First-principles data

## Sc3In2N5 (C2/m), C substituting for N (site 1 of 3), 6.67% C
DFT (PBE) results
theoretical largest eigenvalue gap in the neighborhood of the Fermi level: 1.241 eV
theoretical HOMO-LUMO gap: 0.000 eV

## Cd2SSe (P3m1)
HSE06@PBE results
theoretical largest eigenvalue gap in the neighborhood of the Fermi level: 1.383 eV
theoretical HOMO-LUMO gap: 1.383 eV

## ordered Sn1.5Ge0.5SiN4 (C2), point defect In(Si), substituted fraction x = 1/4
r2SCAN+D3(BJ) results
remark: doubtful: the moment doesn't fit the electron count, so bands are partly filled on this k-mesh
theoretical largest eigenvalue gap in the neighborhood of the Fermi level: 0.938 eV
theoretical HOMO-LUMO gap: 0.000 eV

## WMoS2Se2 (P-3m1), Nb substituting for W, 1 in 6
HSE06 hybrid DFT results
remark: doubtful
theoretical largest eigenvalue gap in the neighborhood of the Fermi level: 1.032 eV
M_tot per cell: 0.497 μB
highest spin magnetic moment among all atomic sites: 0.141 μB
experimental value: WMoS2Se2 (alloy, P63/mmc): optical gap = 1.74 eV (nanostructure, UV-Vis absorbance)